Co2Mo (space group #71) was studied in r2SCAN (remark: without LO-TO splitting), where its ω_max(Γ) equals 252 cm-1.

Cd2ZnSTe2 (space group #21) was studied in PET-OMat-S (machine-learned potential) (remark: without LO-TO splitting), where its ω_max(Γ) equals 232 cm-1.

Within PET-OMat-S (machine-learned potential), AgYLaNa (space group #99) (remark: without LO-TO splitting) is found to have an ω_max(Γ) of 142 cm-1.

Within GFN1-xTB (tight binding), CV2 (space group #164) (ε_[0001] = +3%, uniaxial) (remark: without LO-TO splitting) is found to have an ω_max(Γ) of 418 cm-1.

Within SevenNet-l3i5 (machine-learned potential), ZrRhAg2 (space group I4/mmm) (remark: without LO-TO splitting) is found to have an ω_max(Γ) of 181 cm-1.

SnCd2Zn3Te6 (space group P3m1) was studied in PBEsol (remark: without LO-TO splitting), where its ω_max(Γ) equals 182 cm-1.

In2O3 (indium oxide) (space group #194) (pressure: 4 GPa) was studied in SevenNet-l3i5 (machine-learned potential) (remark: without LO-TO splitting), where its ω_max(Γ) equals 590 cm-1. As measured, In2O3 (Ia-3) has a highest zone-centre phonon of 636 cm⁻¹ (at 10 K, by Raman spectroscopy, on a single crystal).

AgPtSrGe2 (space group #119) was studied in PBEsol (remark: without LO-TO splitting), where its ω_max(Γ) equals 211 cm-1.

Within r2SCAN+D3(BJ), BeS (beryllium sulfide) (space group #164) (biaxially strained by -3% in the (0001) plane) (remark: without LO-TO splitting) is found to have an ω_max(Γ) of 662 cm-1.

Within PBEsol, Co4AgTa (space group #216) (in the TaRhCo4 lattice) (remark: without LO-TO splitting) is found to have an ω_max(Γ) of 407 cm-1.

Mg2Sc2Ni (space group I4/mmm) (-1% biaxial strain in the (001) plane) was studied in MACE-MPA-0 (machine-learned potential) (remark: without LO-TO splitting), where its ω_max(Γ) equals 239 cm-1.

BiNaSe2 (space group #166) was studied in r2SCAN (remark: without LO-TO splitting), where its ω_max(Γ) equals 169 cm-1.

Mg2Pb4S3Se3 (space group #12) (in the Pb4Cd2S3Se3 lattice) was studied in MACE-MPA-0 (machine-learned potential) (remark: without LO-TO splitting), where its ω_max(Γ) equals 211 cm-1.

Mn2As3P5 (space group #1) was studied in PBEsol (remark: without LO-TO splitting), where its ω_max(Γ) equals 472 cm-1.

Al2In5Sb7 (space group #160) was studied in PET-OMat-S (machine-learned potential) (remark: without LO-TO splitting), where its ω_max(Γ) equals 296 cm-1.

Within PBEsol, Zn2MgSeTe2 (space group #156) (remark: without LO-TO splitting) is found to have an ω_max(Γ) of 310 cm-1.